Computed values

Formula; Symmetry; System; Theory; Remark; Result; experimental value
ordered Hf0.25Zr0.5Ti0.25N; Imm2, orthorhombic; -; PBE; -; "a-axis length 3.129 Å; length of lattice vector b 10.81 Å; c 5.410 Å; crystal density 8.439 g/cc; average nearest-neighbor distance ⟨d_NN⟩ 2.231 Å; minimum first-shell distance around Ti 2.217 Å"; -
CaPbRu2O6; I-42m, tetragonal; -; SevenNet-l3i5 (machine-learned potential); -; ΔE_f -1.33 eV per atom; -
HfV3O8; Pmmm; -; BLYP; -; net magnetization 0.25 Bohr magnetons per atom; -
Ba2SrHf3O9; P4/mmm, tetragonal; -; r2SCAN; -; K_0 172 GPa; -
ordered GaP0.5As0.5; P3m1, trigonal; -; PET-OMat-S+D3(BJ) (machine-learned potential); -; "shear modulus (VRH average) 43.02 GPa; VRH-averaged elastic modulus E 107.8 GPa; elastic constant C11 137.2 GPa; elastic constant C12 51.82 GPa; elastic constant C13 29.34 GPa; elastic constant C33 160.3 GPa"; -
1T-hafnium disulfide; -; -; GW (G₀W₀@PBE); -; theoretical band gap 1.77 eV; band gap 1.96 eV (n-type)
Hf3ZrO8; Amm2; +3% uniaxial strain along [001], other dimensions held; PBEsol; -; "E_strain 8.525 meV atom⁻¹; longitudinal stress in uniaxial tension (+) or compression (−) 8.385 GPa"; -
Y2PdZnSn4; P4/mmm, tetragonal; -; PET-OMat-S (machine-learned potential); -; atomic volume 23.0 A^3/atom; -
FeVO3; R3c, rhombohedral; -1.5% (0001) biaxial strain; PBEsol; doubtful; "DOS near E_F (about ±0.2 eV) 0.554 states/eV per atom; spin polarization near the Fermi level -89.05 %; largest local spin magnetic moment μ_spin 3.550 Bohr magnetons; E_strain 4.080 meV atom⁻¹; half-trace of the in-plane stress tensor (compression negative) -4.273 GPa"; -
Cs2MoCdF6; Fm-3m; -; MACE-MPA-0 (machine-learned potential); -; lowest zone-center optical phonon frequency (negative if imaginary) -46.17 cm⁻¹; -
gallium(II) sulfide; -; sheet, uniaxial strain of +0.8% in the sheet plane, transverse to the shortest primitive vector; revPBE+D3(BJ); without LO-TO splitting; ω_max(Γ) 369 cm⁻¹; -
δ-WN; P-6m2; -; revPBE; -; "DOS near E_F (about ±0.2 eV) 0.480 states/eV per atom; average Fermi velocity 7.457 10⁵ m/s"; -
scacchite (manganese chloride); -; fixed CdCl2 cell; rev-vdW-DF2; without LO-TO splitting; ω_max(Γ) 214 cm⁻¹; unstrained MnCl2 (R-3m): highest zone-centre phonon 234.5 cm⁻¹ (298 K, A1g mode, Raman)
A15 vanadium-gallium; Pm-3n, cubic; -; PBE; -; "DOS near E_F (about ±0.2 eV) 1.805 states/eV per atom; spin polarization near the Fermi level -1.72 %; largest local spin magnetic moment μ_spin 0.109 Bohr magnetons"; -
In2SbBi; P4mm, tetragonal; +2.25% (001) biaxial strain; PBE+D3(BJ); doubtful; DOS near E_F (about ±0.4 eV) 0.356 states/eV per atom; -
Al2SeS; R3m; -; PBE+D4; -; electron effective mass m* 0.47 mₑ; -
rock-salt germanium telluride; -; -; PBEsol; -; atomic volume 25.7 A^3/atom; volume 27.16 Å³/atom (diffraction)
Mg3Cu3As4; P-43m, cubic; -; PBEsol+D3; -; DOS near E_F (about ±0.2 eV) 0.496 states/eV per atom; -
NiCuAl2; R3m; -; r2SCAN; doubtful; average Fermi velocity 5.229 10⁵ m/s; -
Co5Cu3; P-6m2, hexagonal; -1.2% (0001) biaxial strain; AM05; -; "DOS near E_F (about ±0.2 eV) 0.849 states/eV per atom; spin polarization near the Fermi level -61.54 %; largest local spin magnetic moment μ_spin 1.639 Bohr magnetons"; -
magnesium germanium nitride; P3m1, trigonal; -; r2SCAN; -; lowest zone-center optical phonon frequency (negative if imaginary) 165.7 cm⁻¹; -
AuCuIn2Sn4; P-3m1, trigonal; -2.4% (10-10) biaxial strain; r2SCAN; -; atomic volume 24.5 A^3/atom; -
Ti4AlGeC2; P-6m2, hexagonal; -1.2% (0001) biaxial strain; PET-OMat-S (machine-learned potential); -; "E_strain 4.330 meV atom⁻¹; half-trace of the in-plane stress tensor (compression negative) -4.324 GPa"; -
WMo6CrN8; Pm, monoclinic; -1% (001) biaxial strain; PBE; -; DOS near E_F (about ±0.4 eV) 0.448 states/eV per atom; -